DFT results

When Be2Ge2P3Sb (#5) (at the lattice parameters of Be2Ge2P3As) is calculated with HSE06, the nearest-neighbor distance averaged over all atoms is 2.191 Å and the average nearest-neighbor distance at the 4-coordinate Sb site is 2.437 Å. When TlPS3 (#71) is calculated with HSE06, the computed band-gap energy is 2.89 eV. When Sr2SiO4 (I4/mmm) is calculated with r2SCAN, the volumetric mass density is 5.263 g/cm³, the nearest-neighbor distance averaged over all atoms is 2.031 Å, the cell length a is 3.709 Å, the length of lattice vector c is 12.26 Å and the average nearest-neighbor distance at the 9-coordinate Sr site is 2.591 Å. When Sr2SiO4 (phase not stated) is measured, the density is 4.5 g/cm³. When Sb2Sc2Se3STe2 (#8) is calculated with HSE06+D3(BJ), the average electron effective mass is 0.51 m_0. When B19 PtNb is calculated with LDA, the density of states within about 0.2 eV of the Fermi energy is 0.818 states/eV per atom and the Fermi velocity averaged over the Fermi surface is 4.331 10⁵ m/s. When Hg4SSe2Te (P4/mmm) is calculated with PBEsol, the density of states within about 0.2 eV of the Fermi energy is 0.524 states/eV per atom, the Voigt–Reuss–Hill shear modulus is 20.40 GPa, the modulus of elasticity (Hill average) is 55.41 GPa, the C11 is 94.59 GPa, the C12 is 57.38 GPa and the C13 is 43.67 GPa. We ran MACE-MPA-0 (machine-learned potential) on K2H2Se (#15) (at the lattice parameters of K2H2Te) (remark: without LO-TO splitting) and found that its maximum zone-center phonon frequency (no LO-TO splitting) is 4151 cm-1. When Zn2Mg4S4TeSe (#8) (applied [001]–[010] shear of +1.5%) is calculated with M06-HF, the computed band-gap energy is 7.86 eV. When NaGaAs (C2/m) is calculated with B3LYP, the computed band-gap energy is 0.94 eV. We ran PBEsol on CdMg3S2Te2 (Pm) (+1.5% biaxial strain in the (001) plane) and found that its volume is 28.5 A^3/atom. When Zn5S4Te (#82) is calculated with HSE06, the computed Eg (direct) is 2.958 eV. When GeAsSe (#52) (biaxially strained by -1.5% in the (001) plane) is calculated with r2SCAN+D3(BJ), the cell length a is 5.005 Å, the b-axis length is 10.03 Å, the length of lattice vector c is 12.07 Å, the volumetric mass density is 4.966 g/cm³, the nearest-neighbor distance averaged over all atoms is 2.379 Å and the shortest Se nearest-neighbour distance is 2.346 Å. Experimentally, GeAsSe (Pnna) has a = 5.062, b = 10.117, c = 11.687 Å (diffraction, on the paper's own axes). Experimentally, unstrained GeAsSe (Pnna) has a density of 5.03 g/cm³ (X-ray density, X-ray diffraction). We ran MS0 on Cu2MgSiTe3Se (#8) and found that its hole effective mass mh* harmonically averaged over directions is 0.308 m_0. We ran PBEsol on HfSnK2TeSe3 (#6) and found that its ΔEf is -1.02 eV per atom. When HfSn3Zr4C2 (Fmmm) is calculated with PBEsol, the bulk modulus B0 is 111 GPa. We ran optB88-vdW on CuRhRuNb (#47) and found that its ΔEf is -0.21 eV per atom. When Cu2TaMg (#123) is calculated with HSE06 (remark: without LO-TO splitting), the maximum zone-center phonon frequency (no LO-TO splitting) is 256 cm-1. When Ag2BaAs4 (#70) is calculated with HSE06 (remark: doubtful), the computed band-gap energy is 0.23 eV. We ran PBEsol on BaCsSb (#129) and found that its elastic Debye temperature θD is 97.63 K. When CsO2Cl (C2/c) is calculated with PBEsol, the static εr is 5.1. When Sc2TiAlC (P4/mmm) is calculated with MS1, the density of states within about 0.2 eV of the Fermi energy is 0.480 states/eV per atom. We ran LDA on NaGaIn2F6 (R-3m) and found that its ΔEf is -2.56 eV per atom. We ran r2SCAN on MgCu2SiSe4 (Pmn21) (+2.4% uniaxial strain along [010], other dimensions held) (remark: without LO-TO splitting) and found that its maximum zone-center phonon frequency (no LO-TO splitting) is 403 cm-1. When MoRh (P4/mmm) is calculated with r2SCAN, the volumetric mass density is 11.35 g/cm³, the nearest-neighbor distance averaged over all atoms is 2.732 Å, the cell length a is 2.732 Å, the length of lattice vector c is 3.898 Å and the average nearest-neighbor distance at the 12-coordinate Rh site is 2.740 Å. We ran r2SCAN on SnMg4S5 (#71) and found that its computed Eg (direct) is 1.504 eV. When LiCsTeO4 (#216) is calculated with SevenNet-l3i5 (machine-learned potential), the isotropic aggregate VP is 3.434 km/s, the polycrystalline shear wave velocity is 1.740 km/s and the elastic Debye temperature θD is 201.9 K. When VNi2Pd (P4/mmm) is calculated with PBEsol+SOC, the net magnetic moment μ is 0.28 μB per atom. When V2O5 (P-1) (at 6 GPa) is calculated with HSE06, the volume is 11.7 A^3/atom. Measurements on V2O5 (Pmmn) at ambient pressure find a volume of 12.65 Å³/atom (diffraction). We ran PET-OMAD-S (machine-learned potential) on ZrSi2C3 (Imm2) (-3% uniaxial strain along [010]) and found that its lowest optical-branch frequency at the BZ center (negative for an imaginary mode) is 163.1 cm-1. We ran PBEsol on C54-titanium disilicide (+1.2% [001] uniaxial strain) (remark: doubtful) and found that its strain energy Es is 2.261 meV/atom. We ran OFR2 on SrPtZn2Ga (Imm2) and found that its ΔEf is -0.55 eV per atom. We ran r2SCANh on VNIF3 (#2) and found that its computed Eg (direct) is 2.276 eV.